Computed values

When AlSiF7 (Imma) is calculated with r²SCAN, the formation enthalpy is -3.53 eV per atom.

When Li4OBr2 (P-6) is calculated with r2SCAN+rVV10, the density ρ is 2.75 g/cm^3, the E_compound − E_competing phases is 117 meV atom⁻¹ and the cohesive energy Ec is 3.49 eV per atom.

When jalpaite (Ag3CuS2) is calculated with r²SCAN, the ion-clamped dielectric constant is 9.86, the min. optical phonon freq. (Γ point) is -25 cm⁻¹ and the top of the phonon spectrum at Γ with the LO–TO correction applied is 380 cm⁻¹.

We ran PBEsol, at 300 K with vibrations on YbAuHg (P-62m) and found that its atomic volume at room temperature with phonon contributions (PBEsol) is 22.44 Å3/atom.

When RhZn2 (Cmcm) is calculated with GGA-PBEsol, the minimum eigenvalue of the electron-phonon resistivity tensor ρe-ph at room temperature is 3.92 micro-ohm cm, the electrical resistivity anisotropy ratio (max/min) is 3.19, the ρph(77 K) from Ziman's resistivity formula is 1.16 micro-ohm cm, the temperature coefficient of resistivity (TCR) due to electron-phonon scattering at room temperature is 0.36 % per K, the electron mean free time in the Drude model at room temperature is 27.1 fs and the Drude plasma frequency ωp from PBEsol is 5.09 eV.

We ran r²SCAN on ordered Mg0.75Zn0.25O (Cmmm) and found that its V/N is 9.4 Å3/atom.

When Nb5Co3B10 (C2/m) (pH: 7) is calculated with a Pourbaix diagram (r2SCAN, with tabulated energies of ions and oxides), the Pourbaix decomposition energy at pH 7 and 1.23 V is 6.05 eV per atom, the dissolved plus gaseous atom fraction on an O- and H-free basis (pH = 7, E = 1.23 V) is 56 % and the V(O-containing solid products)/V(parent) at pH 7, E = 1.23 V is 1.8.

When Hf2PS (P-6m2) is calculated with linear response in PBEsol, the EPC constant λ is 0.47.

When TlNi2S3 (P-3m1) is calculated with r²SCAN, the formation enthalpy is -0.49 eV per atom.

When CuScS2 (P3m1) (temperature: 300) is calculated with Boltzmann equation in PET-MAD, on a structure that the potential relaxed and DFT didn't, the ratio of coherences' conductivity κC to total lattice thermal conductivity at room temperature (Boltzmann equation, machine-learned force field) is 3 %, the fractional four-phonon scattering rate Γ4/Γ_tot of heat-carrying phonons at room temperature from the Boltzmann transport equation (BTE) using an ML interatomic potential is 11 % and the mean free path above which phonons carry half of the heat at room temperature (Boltzmann transport, machine-learned potential) is 46.5 nm.

When h-zirconium ruthenium phosphide is calculated with r²SCAN, the formation enthalpy is -1.20 eV per atom.

When K2ZrV2O8 (P-3) is calculated with r2SCAN, averaged at 300 K, the average hole effective mass is 11.72 m_0.